Simulation summary

According to optB88-vdW, CoNi3Si8 (Pmmm) has a density of states within about 0.4 eV of the Fermi level of 0.214 states/eV per atom.

According to DFT (PBEsol), Cd substituting for Ga in GaAlAsBi (R3m) (1 in 7) has a density of states within about 0.4 eV of the Fermi level of 0.121 states/eV per atom.

According to DFT (r2SCAN), Li substituting for Au in LaAu (Cmcm) (under -0.5% of biaxial strain in the (001) plane, 1 in 12) has a density of states within about 0.4 eV of the Fermi level of 0.771 states/eV per atom.

At the PBE+D3 level, N-site Si in Al₂NP (R-3m) (1 in 7) shows a density of states within about 0.4 eV of the Fermi level of 0.183 states/eV per atom.

At the DFT (PBEsol) level, TiMo₃CN₃ (P3m1) shows a density of states within about 0.4 eV of the Fermi level of 0.451 states/eV per atom, a spin polarisation near the Fermi level of -5.19 %, a largest spin moment on one atom of 0.285 μB and an energy of mixing from TiMo3N4 and TiMo3C4 in the P-6m2 structure of 38.16 meV/atom.

According to DFT (PBEsol), V (Im-3m) has a density of states within about 0.4 eV of the Fermi level of 1.573 states/eV per atom, a Drude plasma energy (mean over directions) of 8.437 eV and a resistivity times mean free path, ρλ (mean over directions) of 3.361 10⁻¹⁶ Ω m². In experiments on it, the plasma energy is 4.9 eV (295 K, Drude fit).

At the PBE+D3(BJ) level, ordered VSSe₀.₅Te₀.₅ (P3m1) shows a density of states within about 0.4 eV of the Fermi level of 0.589 states/eV per atom, a spin polarisation near the Fermi level of -23.93 % and a largest spin moment on one atom of 0.771 μB.

At the DFT (PBEsol) level, FeNiB (Fmmm) shows a density of states within about 0.4 eV of the Fermi level of 0.875 states/eV per atom, a spin polarisation near the Fermi level of -18.08 % and a largest spin moment on one atom of 1.570 μB.

According to DFT (r2SCAN), Pt-site Pd in Ti₂PtNiSi₂ (Pmn2₁) (1 in 4) (remark: doubtful: the average over energy may be far from the value at the Fermi level itself, and can even change the other way) has a density of states within about 0.4 eV of the Fermi level of 0.430 states/eV per atom.

At the DFT-LDA level, Nb-site W (site 2 of 2) in TiTaNb₂C₄ (P4mm) (1 in 8) shows a density of states within about 0.4 eV of the Fermi level of 0.345 states/eV per atom.

At the PBE+D3(BJ) level, S-site As (site 3 of 3) in TaMoS₃Se (P3m1) (1 in 12) shows a density of states within about 0.4 eV of the Fermi level of 0.379 states/eV per atom.

According to DFT (r2SCAN), Ni₆CuIn₂Au₃ (Pmm2) has a density of states within about 0.4 eV of the Fermi level of 0.748 states/eV per atom.